Calculated properties

| compound | symmetry | system | observed | theory | volume [Å^3/atom] |
|---|---|---|---|---|---|
| zinc blende SiGe | - | - | - | PBEsol | 21.2 |
| SnZnN2 | Ima2, #46 | - | - | LDA | 16.4 |
| 4H-SiC | P63mc | -2.4% biaxial strain in the (0001) plane | unstrained SiC (R3m): volume 10.36 Å³/atom (diffraction) | PBE | 10.0 |
| NaIF2 | R-3m, #166 | - | - | PBEsol+D3(BJ) | 20.5 |
| wurtzite MgTe | P63mc | - | volume 32.42 Å³/atom (diffraction) | rSCAN | 33.8 |
| Co7Rh3 | P3m1, #156 | - | - | PET-OMat-S (machine-learned potential) | 12.0 |
| In | Pm-3m, #221 | - | In (I4/mmm): volume 25.49 Å³/atom (diffraction) | PBEsol | 27.5 |
| AuPd2AgGe2 | P3m1, #156 | - | - | PBEsol | 16.0 |
| delta-WN | P-6m2, #187 | +1.2% biaxial strain parallel to (0001) | unstrained WN (P-6m2): volume 10.23 Å³/atom (diffraction) | r2SCAN | 10.4 |
| Ga2In2As3P | P3m1, #156 | +1% biaxial strain parallel to (10-10) | - | PBEsol | 25.1 |
| α-quartz SiO2 | - | +2% biaxial strain parallel to (0001) | unstrained SiO2 (P3221): volume 12.58 Å³/atom (298 K, diffraction) | BKS (force field) | 13.2 |
| CrVCSi | R3m, #160 | - | - | PBEsol | 10.8 |